Computed values

| formula | symmetry | case | method | volume [Å3/atom] | observed |
|---|---|---|---|---|---|
| Th7ZrN8H8 | F-43m | - | r2SCAN | 14.1 | - |
| ZrHfBa2O6 | Fm-3m | - | HSE06 | 14.7 | - |
| TiK2As2 | Ibam | - | r2SCAN | 31.4 | - |
| Zn2CdMgSe4 | I-42m | - | HSEsol | 24.5 | - |
| MgHfN2 | Fd-3m | no spin | HSE06 | 11.2 | - |
| BaSrTe2O6 | P21 | - | r2SCAN+rVV10 | 17.9 | - |
| Ta24AuBa5O66 | C2 | - | r2SCAN | 13.4 | - |
| NiBi2O4 | P4/ncc | - | r2SCAN | 14.6 | - |
| orthorhombic FeB4 | - | - | r2SCAN | 7.1 | volume = 7.28 Å³/atom (diffraction) |
| Hf5MgN6 | C2/m | - | r2SCAN | 11.4 | - |
| AsP3S6 | P-1 | - | HSE06+D3 | 21.3 | - |
| SrLi4Cs2Ge24P24 | P4/m | - | r2SCAN+rVV10 | 23.1 | - |
| ScOI | C2/m | - | HSE06 | 24.3 | - |
| HfWC2 | R3m | - | r2SCAN | 11.4 | - |
| alpha-Zr | - | non-spin-polarized | r2SCAN | 23.5 | Zr (P63/mmc): volume = 23.28 Å³/atom (diffraction) |
| Pt6Si | P4/mmm | - | r2SCAN+rVV10 | 15.2 | - |